Simulation summary

formula, case, observed, theory, remark, result
the reaction SiBr3Cl* → SiBr2Cl* + Br* on Si-terminated C49-TiSi2(021) (axes a < c < b), -, -, harmonic transition-state theory on optB88-vdW//rev-vdW-DF2, the same calculation in rev-vdW-DF2 missed its lab check on barriers; DFT didn't follow the whole path, "log10 kf(200 °C) in s⁻¹ 7.8; log10 kf(300 °C) in s⁻¹ 8.7; log10 kf(400 °C) in s⁻¹ 9.3; log10 of the site-normalized backward rate constant in s⁻¹ at unit coverages, 300 °C -2.9; log10 of the reaction probability per gas-surface collision at 300 °C -3.9"
a-SiO2 with an OH site density of 4.1 sites/nm², "reaction [C2H2O2]H* + RuO4 → [C2H2O2]ORuO2(OH)* at a full inhibitor layer of acetic acid (bound by AcOH + OH* → C2H3O2* + H2O; 3.4 per nm²), less one molecule per cell,, 1.45 nm² cell, gas at 10 Pa", -, transition-state theory on HSE06-D3(BJ)//r²SCAN+rVV10, not checked against measurements; its electronic state is in doubt; one patch of a glass that a learned potential made; the slab has a lower form; with estimated vibrations, "Arrhenius activation energy for reaction from the adsorbed state (250 °C) 1.26 eV; log10 k_fwd (k_fwd in s⁻¹, adsorbed reactant) at 250 °C -1.1; log10(k_rev/s⁻¹) at 250 °C -13.3; base-10 logarithm of the reactive sticking coefficient, 250 °C -12.4"
substitutional Cl at the O site in a-InGaZnO with In:Ga:Zn = 2:1:1, -, -, DFT (r2SCAN), a learned potential made the glass; not checked against measurements, "std. dev. of ΔEr among sites (O vacancy filling, reactant ½Cl2, charge state 0 to +1, Fermi level at the CB minimum) 0.56 eV; std. dev. of ΔEr among sites (O vacancy filling, reactant ½Cl2, charge state +2 to +1, Fermi level at the CB minimum) 0.67 eV"
hydroxylated m-HfO2(-111) slab with 2.3 singly coordinated and 2.3 bridge-bonded OH groups per nm² of surface, "surface O atom (bonded to Hf, and to Si of the adsorbate; accepting an H bond from O; level with the adsorbate-free surface's top heavy atom) beside the adsorbed product of the step O-H* + SiPh(OMe)3 → O-SiPh(OMe)2* + MeOH, coverage 0.76 per nm²", -, r²SCAN+rVV10, the product may have lower forms, length of the O–Hf bond 2.04 Å; surface–adsorbate O–Si bond length 1.65 Å; H···A distance as acceptor A in O–H···A 1.97 Å
ζ-niobium pentoxide, -, volume 11.91 Å³/atom (diffraction), rev-vdW-DF2, has imaginary modes, cell volume per atom 12.1 Å3/atom
H interstitial in amorphous InGaZnO4 (cooling rate 3 K/ps), "charge -1, as a hydroxyl whose O is bonded to Zn at 1.92 Å, In at 2.31 Å, with the next O 1.89 Å from H", -, DFT (r2SCAN), a learned potential made the glass; this method's wavenumbers just missed their lab check, harmonic O–H bond-stretching wavenumber 3628 1/cm; d(O–H) 0.969 Å; Bader net charge on hydrogen 0.57 e
ZB gallium arsenide, "V_Ga–O_As pair, charge -1, spin 1/2, about Cs symmetry, nucleus: Ga with 4 As at 2.43 to 2.48 Å, 2.43 Å from the atom with the most spin, mean of 2 alike", -, DD-PBE0 on HSE06 geometries, "rough, as it's sensitive to the k-mesh; the isotropic part lacks core polarization", "A_iso(⁶⁹Ga) -20.1 MHz; b(⁶⁹Ga) (axial hf term, A∥ = a + 2b) 2.13 MHz"
Cu at the Σ9 (114)[1-10] symmetric tilt grain boundary in fcc Rh, "most stable site, one solute atom per 1.23 nm²", -, DFT (r2SCAN), -, nearest Rh neighbour distance from the Cu solute 2.56 Å; Bader charge of the copper solute 0.21 e; V_Vor(Cu solute) 13.5 Å3